## tetragonal sodium tetrafluoroaurate(III) [I4/mcm], Va_F (q = 0) center, 24-atom cell
HSE06@PBE results
remark: doubtful
theoretical largest energy gap near the Fermi level: 2.449 eV

## Ge [P43212], Si substituting for Ge (site 1 of 2), 1 in 24
HSE06@PBE results
theoretical largest energy gap near the Fermi level: 0.835 eV
theoretical E_gap (HOMO-LUMO): 0.835 eV

## Zn3SSe2 [P63mc], neutral S-on-Se antisite (site 1 of 2), 36-atom cell
HSE06@PBE results
theoretical largest energy gap near the Fermi level: 2.297 eV
theoretical E_gap (HOMO-LUMO): 2.297 eV

## tetragonal Bi1 Br2 F2 Na1 [P4mm], Va_Na (q = 0) center, under +2% of biaxial strain in the (001) plane, 24-atom cell
HSE03 results
theoretical largest energy gap near the Fermi level: 2.170 eV
theoretical E_gap (HOMO-LUMO): 0.000 eV
total spin magnetic moment of the cell: 0.997 Bohr magnetons
highest spin moment of any atom: 0.167 Bohr magnetons

## orthorhombic Ba1 N8 O1 Si6 [Imm2]
r2SCAN results
theoretical largest energy gap near the Fermi level: 4.791 eV
theoretical E_gap (HOMO-LUMO): 4.791 eV

## trigonal ordered Sn0.2Si0.8C [P3m1]
HSE06@PBE results
theoretical largest energy gap near the Fermi level: 1.686 eV
theoretical E_gap (HOMO-LUMO): 1.686 eV

## Li2CdGeO4 [C2221]
PBE results
theoretical largest energy gap near the Fermi level: 2.462 eV
theoretical E_gap (HOMO-LUMO): 2.462 eV

## trigonal elemental sulfur [P3121]
HSE06@PBE results
theoretical largest energy gap near the Fermi level: 2.858 eV
theoretical E_gap (HOMO-LUMO): 2.858 eV
experimental value: S (Fddd): band gap 2.5 eV

## monoclinic ordered Cd0.25Zn0.75O [Cm], Va_O (q = 0) center (site 5 of 8), 32-atom cell
HSE06+D4 results
theoretical largest energy gap near the Fermi level: 1.198 eV
theoretical E_gap (HOMO-LUMO): 1.198 eV
experimental value: Cd0.25Zn0.75O (alloy, P63mc): band gap 2.46 eV (film, near-band-edge luminescence)

## KAuF4 [I4/mcm], neutral Au-on-K antisite, 24-atom cell
HSE06@PBE results
theoretical largest energy gap near the Fermi level: 2.896 eV
theoretical E_gap (HOMO-LUMO): 2.896 eV

## trigonal ordered SnSe0.5S1.5 [P-3m1], Se_Sn (q = 0) center (next to 4 S and 2 Se), 36-atom cell
r²SCAN+D3(BJ) results
theoretical largest energy gap near the Fermi level: 1.470 eV
theoretical E_gap (HOMO-LUMO): 1.470 eV

## gamma-trisilicon tetranitride [Fd-3m]
r²SCAN+D4 results
theoretical largest energy gap near the Fermi level: 3.926 eV
theoretical E_gap (HOMO-LUMO): 3.926 eV
experimental value: band gap 4.8 eV (cubic spinel, powder, soft X-ray absorption and emission spectroscopy)